Simulation summary

When Al2AsSb in R3m (+4.5% shear strain between [1-100] and [0001]) is calculated with LDA, the strain energy is 4.676 meV atom⁻¹ and the shear stress component is 1.284 GPa. When zinc-blende ZnSe is calculated with vdW-DF2, the volume per atom is 24.9 Å³/atom. Measurements on it find a volume of 22.76 Å³/atom (diffraction). We ran PBE on CoPdSi<sub>4</sub> in R-3m (on the lattice of CoNiSi4) and found that its calculated energy band gap is 0.00 eV. We ran PET-OMat-S (machine-learned potential) on Fe2Co4CdSi in R-3m and found that its volume per atom is 12.1 Å³/atom. When CuBr<sub>2</sub> in P-3m1 is calculated with rev-vdW-DF2, the lowest optical-branch frequency at the BZ center (negative for an imaginary mode) is 48.04 cm⁻¹. When MnNiCl<sub>2</sub>I<sub>2</sub> in Cm (+2.4% uniaxial strain along [001], other dimensions held) is calculated with LDA, the maximum atom-resolved spin moment is 4.377 Bohr magnetons, the strain energy is 3.106 meV atom⁻¹ and the applied uniaxial stress (σ > 0 for tension) is 1.804 GPa. When cubic GaN (-1.2% biaxial strain in the (110) plane) is calculated with PBE, the volume per atom is 11.7 Å³/atom. When unstrained GaN (P63mc) is measured, the volume is 11.52 Å³/atom (diffraction). When Zr<sub>3</sub>HfO<sub>8</sub> in Pmm2 (+0.75% uniaxial strain along [100]) is calculated with PBEsol, the calculated energy band gap is 4.06 eV. We ran PET-OMat-S (machine-learned potential) on Cu3Al2 in C2/m (+1.5% biaxial strain in the (001) plane) and found that its volume per atom is 13.1 Å³/atom. We ran RPBE on Na3Li3Bi2 in P3m1 and found that its ΔE<sub>f</sub> is -0.41 eV/atom. We ran LDA on HfSe2 in P63/mmc (remark: without LO-TO splitting) and found that its highest optical phonon frequency at Γ is 231 cm⁻¹. We ran PBEsol on a sheet of TaTe2 and found that its mean nearest-neighbour distance is 2.777 Å, its thickness excluding van der Waals radii is 3.676 Å, its lattice parameter along the a axis is 3.605 Å and its mean Te-site bond distance (CN = 3) is 2.777 Å. We ran PET-OMAD-S (machine-learned potential) on Cr3Ir in Pm-3n (+1.6% uniaxial strain along [110]) and found that its volume per atom is 12.2 Å³/atom. In the lab, unstrained Cr3Ir (Pm-3n) shows a volume of 12.71 Å³/atom (diffraction). We ran PET-MAD-S 1.6+D3(BJ) (machine-learned potential) on trigonal Se in P3<sub>2</sub>21 (at 2 GPa) and found that its lowest optical-branch frequency at the BZ center (negative for an imaginary mode) is 119.7 cm⁻¹. When YScIn<sub>2</sub>Al<sub>2</sub>N<sub>6</sub> in P3m1 is calculated with PET-OMAD-S+D3(BJ) (machine-learned potential), the volume per atom is 10.9 Å³/atom. When KCaCrO<sub>3</sub> in Cmce is calculated with PBE+U, the volume per atom is 15.4 Å³/atom. We ran PBEsol on InAl<sub>5</sub>As<sub>6</sub> in Pmm2 and found that its longitudinal wave speed c<sub>L</sub> in a polycrystal is 5.387 km/s, its aggregate shear-wave velocity V<sub>S</sub> is 3.011 km/s and its Debye temperature derived from elastic moduli is 347.8 K. We ran GFN1-xTB (tight binding) on Si<sub>7</sub>Ge<sub>3</sub>Sn<sub>4</sub> in Imm2 (+1.5% uniaxial strain along [010]) and found that its strain energy is 1.300 meV atom⁻¹ and its applied uniaxial stress (σ > 0 for tension) is 1.038 GPa. When an isolated sheet of Sn<sub>2</sub>SO (-1% biaxial strain in its plane) is calculated with SCAN (remark: doubtful), the valence band maximum below the vacuum level is 5.23 eV. We ran PBEsol+SOC on MgCuPI in P4/mmm (on the lattice of MgCuPBr) and found that its near-Fermi-level density of states (DOS, window half-width ≈ 0.2 eV) is 0.533 states/eV per atom. When In<sub>3</sub>GaP<sub>4</sub> in Cmmm is calculated with r²SCAN, the near-Fermi-level density of states (DOS, window half-width ≈ 0.2 eV) is 0.506 states/eV per atom. When AuCu<sub>5</sub>Sn<sub>6</sub> in P-3m1 (-1.5% uniaxial strain along [0001]) is calculated with r²SCAN, the mean transverse normal strain is 0.365 %. We ran r²SCAN on Mn in I4/mmm and found that its near-Fermi-level density of states (DOS, window half-width ≈ 0.4 eV) is 1.044 states/eV per atom and its maximum atom-resolved spin moment is 2.705 Bohr magnetons. When Mn (γ) is measured, the ordered moment is 2.4 μB (for Mn, antiferromagnetic). When Cu2AlInTe4 in I-4 is calculated with PBEsol, the hole effective mass (harmonic mean over directions) is 0.150 mₑ.